DFT results

At the MS2 level, CeRu₂Si₂ [I4/mmm] shows an E_form of -0.79 eV atom⁻¹.

When AlN (P63mc) is measured, the shear modulus is 130 GPa (polycrystal, ultrasonic), the Young's modulus is 350 GPa (typical value), the Poisson's ratio is 0.25 (hexagonal, ceramic), the C11 is 410 GPa, the C12 is 140 GPa (wurtzite, 300 K) and the C13 is 100 GPa (wurtzite, 300 K). At the PBE+D3 level, aluminum nitride (AlN) shows a modulus of elasticity in shear (isotropic) of 121 GPa, an aggregate Young's modulus of 303 GPa, a Poisson's ratio (polycrystalline average) of 0.249, a c11 of 382 GPa, a c12 of 136 GPa and a c13 of 105 GPa.